compound, space group, case, functional, remark, theoretical electronic band gap [eV], experimental value
Ga3Al2As4Sb, "R3m, no. 160", "(11-20) face, film thickness 8.2 Å", DFT-PBEsol, -, 0.84, -
CO2, "P3_121, no. 152", "(0001) face, film thickness 6.1 Å", DFT (r2SCAN), -, 5.72, -
HfSn2SSe5, "Cm, no. 8", "sheet, 2-layer", DFT (LDA), doubtful: the gap is so narrow that the bands may be crossed or inverted, 0.13, -
Ba2CaPbGe4O12, "I4/mmm, no. 139", -, revPBE, -, 0.00, -
wurtzite GeC, P63mc, "(10-10) surface, 11.3 Å film, hydrogen-capped", PBE+D3(BJ), -, 2.59, -
GeSb2Se2Te2, "R3m, no. 160", "sheet, 2-layer", hybrid DFT (HSE06), -, 0.31, -
magnesium zinc oxide Mg2ZnO3, "Cmc2_1, no. 36", -, HSE06@PBE, -, 4.16, -
chalcopyrite ZnSnP2, "I-42d, no. 122", "(110) face, film thickness 6.0 Å", DFT-PBE, -, 0.15, "bulk ZnSnP2 (chalcopyrite, I-42d): band gap = 1.45 eV"
L12 LaPd3, -, "(111) face, film thickness 9.6 Å", optB88-vdW, -, 0.00, "bulk LaPd3 (Pm-3m): band gap = 0 eV (a metal, no gap)"
strontium copper oxide Sr2CuO4, "I4/mmm, no. 139", "(001) face, film thickness 6.0 Å", DFT-PBE, -, 0.00, -
Ga4AlPAs4, "I-4m2, no. 119", "(100) face, film thickness 8.0 Å", hybrid DFT (HSE06), -, 1.72, -
Mg2Zn2S3Se, "P3m1, no. 156", "(11-20) face, film thickness 9.9 Å", DFT (r2SCAN), -, 3.03, -
Sb2SeTe2, Pm, "sheet, 3 layers", HSE06@PBE, -, 0.41, "bulk Sb2SeTe2 (alloy, R-3m): band gap = 0.24 eV (300 K, infrared transmission)"
beta-BiAsO4, -, "(001) face, film thickness 8.7 Å", hybrid DFT (HSE06), -, 4.03, -
Pb2SSe, R-3m, "(11-20) surface, 8.5 Å film", GLLB-SC, -, 2.46, "bulk PbS0.5Se0.5 (alloy, Fm-3m): band gap = 0.33 eV (300 K)"
Cd2SSe, Pmc21, "(010) surface, 21.9 Å film", HSE06@PBE, -, 1.79, -
Li3Cl2I, "I4/mmm, no. 139", "(100) face, film thickness 11.6 Å", LAK, -, 3.67, -
spinel Si3N4, -, -, MS2, -, 3.82, "band gap = 4.8 eV (cubic spinel, powder, soft X-ray absorption and emission spectroscopy)"
cesium lithium gallium chloride Cs2LiGaCl6, "R-3m, no. 166", -, HSE06@PBE, -, 4.48, -
intermetallic Ag2GaSn, "P-6m2, no. 187", "(11-20) face, film thickness 9.7 Å", DFT-PBEsol, -, 0.00, -
BaScGeSi, -, "(010) film, around 8 Å in thickness, indices relative to the ordered structure's axes, outermost Ge exchanged for Al", DFT-PBE, -, 0.00, -
Ru3Ga, P63/mmc, "(0001) surface, 6.5 Å film", DFT-PBEsol, -, 0.00, -
AlInP2, P-4m2, -, HSE06@PBE, -, 2.26, "Al0.5In0.5P (alloy, F-43m): smallest direct gap = 2.61 eV (film, 6e+17 carriers per cm³, p-type cladding layer in laser structure, photoreflectance)"
2H-ScCuO2, P63/mmc, -, DFT-PBEsol, -, 2.33, ScCuO2 (phase not stated): optical gap = 3.3 eV
barium zirconium tin oxide Ba2ZrSnO6, "P4/mmm, no. 123", -, HSE06@PBE, -, 5.19, "BaZr0.5Sn0.5O3 (alloy, Pm-3m): band gap = 4.2 eV (UV-vis diffuse reflectance at room temperature)"
NbSSe, R3m, "sheet, 2 layers", DFT (LDA), -, 0.00, -
marcasite-type RuP2, "Pnnm, no. 58", -, HSEsol, -, 1.18, "band gap = 1.0 eV (powder, 300 K, handbook value)"
B2 HfCo, "Pm-3m, no. 221", "(110) face, film thickness 8.8 Å", rev-vdW-DF2, not the ground state, 0.00, -
GeSi3, "R3m, no. 160", "(11-20) face, H-passivated thin film, t = 3.9 Å", HSE06@PBE, -, 2.85, -
AlBN2, "Cm, no. 8", "(010) face, film thickness 6.8 Å", HSE06@PBE, -, 3.05, -
zinc-blende HgSe, -, "(110) face, film thickness 15.5 Å", hybrid DFT (HSE06), -, 0.68, bulk HgSe (F-43m): band gap = 0.0 eV (zero-gap material)
tungsten ruthenium oxide WRuO4, "P-42_1m, no. 113", "(100) face, film thickness 4.8 Å", DFT-PBEsol, doubtful: the gap is so narrow that the bands may be crossed or inverted, 0.14, -